compound & symmetry & experiment & theory & elastic constant C33 [GPa] & elastic constant C44 [GPa] & elastic constant C66 [GPa] \\
\hline
α-Mg3Bi2 & P-3m1 & - & MS2 & 71.9 & 15.5 & 14.4 \\
Ca3Ga3TaSi2O14 & P321 & C33 = 225.1 GPa (impedance and pulse-echo), C44 = 41.7 GPa (296 K, at constant electric field), C66 = 44.2 GPa (langasite type, single crystal, 298 K, resonance-antiresonance) & HSE06+D3 & 241 & 35.2 & 42.0 \\
karrooite (magnesium dititanate) & - & - & DFT (LDA) & 276 & 84.1 & 52.2 \\
perovskite calcium metastannate & - & - & optB88-vdW & 240 & 70.8 & 89.6 \\